First-principles data

* Rb3CuI2 (Immm), +1% biaxial strain in the (001) plane: r2SCAN meta-GGA (remark: without LO-TO splitting) top optical phonon 79 cm⁻¹
* rhombohedral Cu3 S3 Se1 V1 (R3m), +1.5% uniaxial strain parallel to [11-20]: DFT (PBEsol) (remark: without LO-TO splitting) top optical phonon 444 cm⁻¹
* triclinic Br2 Cl6 I3 Sb1 (P-1): rVV10 (remark: without LO-TO splitting) top optical phonon 322 cm⁻¹
* triclinic Al1 Ga1 In2 Se4 (P1): DFT (PBEsol) (remark: without LO-TO splitting) top optical phonon 365 cm⁻¹
* monoclinic Au1 La1 O2 S1 (P2₁), (001) in-plane biaxial strain of -3.6%, no out-of-plane cell relaxation: DFT (PBEsol) (remark: without LO-TO splitting) top optical phonon 578 cm⁻¹
* Ag2AsS3 (Imm2): HSE06 hybrid DFT (remark: doubtful: it relaxed to a cell whose proportions differ from the given one's by over 8%; without LO-TO splitting) top optical phonon 397 cm⁻¹
* trigonal Cs1 F6 K1 Zr1 (P312): DFT (PBEsol) (remark: without LO-TO splitting) top optical phonon 559 cm⁻¹
* rhombohedral C1 Hf2 N1 Ta1 (R3m): PET-MAD-S 1.6 (machine-learned potential) (remark: without LO-TO splitting) top optical phonon 588 cm⁻¹
* monoclinic Ag3 As11 (Cm): DFT (PBEsol) (remark: without LO-TO splitting) top optical phonon 269 cm⁻¹
* triclinic As4 Nb1 O4 Ta3 (P1): r2SCAN meta-GGA (remark: without LO-TO splitting) top optical phonon 648 cm⁻¹
* tetragonal Cu1 Ga2 Zr1 (P4/mmm), 1.5 GPa: DFT (PBEsol) (remark: without LO-TO splitting) top optical phonon 260 cm⁻¹
* tetragonal gallium sesquiselenide (I4₁md), +2.4% biaxial strain parallel to (001): r2SCAN meta-GGA (remark: without LO-TO splitting) top optical phonon 295 cm⁻¹
* CuC2N3 (Cmcm): r2SCAN+D3(BJ) (remark: without LO-TO splitting) top optical phonon 2404 cm⁻¹ [measured: highest zone-centre phonon 2294 cm⁻¹ (powder, Raman and infrared spectroscopy)]
* MgHf3O4 (Pm-3m), on the lattice of MgHf3N4: HISS (remark: without LO-TO splitting) top optical phonon 440 cm⁻¹
* alpha-GeTe (R3m): optB88-vdW (remark: without LO-TO splitting) top optical phonon 148 cm⁻¹ [measured: highest zone-centre phonon 127 cm⁻¹ (rhombohedral ferroelectric, Raman scattering)]
* tetragonal cadmium diarsenide (I4₁22), -4.5% biaxial strain parallel to (110): DFT-LDA (remark: without LO-TO splitting) top optical phonon 270 cm⁻¹
* beta-gallium monosulfide (P6₃/mmc): DFT-LDA (remark: without LO-TO splitting) top optical phonon 376 cm⁻¹ [measured: highest zone-centre phonon 360.7 cm⁻¹ (β, 293 K, A1g, Raman-active modes, Raman scattering)]
* tetragonal Pt4 Ti3 (I4/mmm): GAM (remark: without LO-TO splitting) top optical phonon 270 cm⁻¹
* TiSe2 (R3m): DFT-LDA (remark: without LO-TO splitting) top optical phonon 309 cm⁻¹
* tetragonal F1 Ga1 Mo1 O4 (P4/nmm), 12 GPa: DFT (PBEsol) (remark: without LO-TO splitting) top optical phonon 1034 cm⁻¹
* monoclinic lithium hexafluoroniobate (C2/m): r2SCAN meta-GGA (remark: without LO-TO splitting) top optical phonon 691 cm⁻¹
* tetragonal Co1 Cu2 O4 Pb1 (P4/mmm): r2SCAN meta-GGA (remark: without LO-TO splitting) top optical phonon 562 cm⁻¹
* Sr2MnSnO6 (I4/m), +2.4% biaxial strain in the (001) plane, other dimensions held: r2SCAN meta-GGA (remark: without LO-TO splitting) top optical phonon 735 cm⁻¹
* POFCl2 (P21/c), at 2 GPa: HSE06+D3(BJ) (remark: without LO-TO splitting) top optical phonon 1352 cm⁻¹
* monoclinic Cu2 Se2 Si1 Sr1 Te2 (C2), cell parameters taken from BaCu₂SiSe₂Te₂: r2SCAN meta-GGA (remark: without LO-TO splitting) top optical phonon 392 cm⁻¹
* trigonal ordered Sn₀.₅Ge₁.₅C (P3m1), 5 GPa: r2SCAN meta-GGA (remark: without LO-TO splitting) top optical phonon 684 cm⁻¹
* hexagonal Rb1 Se4 Tl1 Y2 (P-6m2): r2SCAN meta-GGA (remark: without LO-TO splitting) top optical phonon 230 cm⁻¹
* monoclinic tricalcium tungstate (C2/m): r2SCAN meta-GGA (remark: without LO-TO splitting) top optical phonon 825 cm⁻¹ [measured: Ca3WO6 (P21/c): highest zone-centre phonon 811 cm⁻¹ (powder, Raman)]
* orthorhombic S1 Se2 Sn4 Te1 (Cmmm), cell parameters taken from Pb₄Se₂STe: DFT (PBEsol) (remark: without LO-TO splitting) top optical phonon 143 cm⁻¹
* orthorhombic B1 Ga3 P4 (Amm2): GFN1-xTB (tight binding) (remark: without LO-TO splitting) top optical phonon 494 cm⁻¹
* cubic Au3 Cu1 (Pm-3m): DFT (PBEsol) (remark: without LO-TO splitting) top optical phonon 167 cm⁻¹
* MoSi2-type Ti2Pd (I4/mmm), +1.5% biaxial strain in the (110) plane, other dimensions held: HSE06 hybrid DFT (remark: without LO-TO splitting) top optical phonon 311 cm⁻¹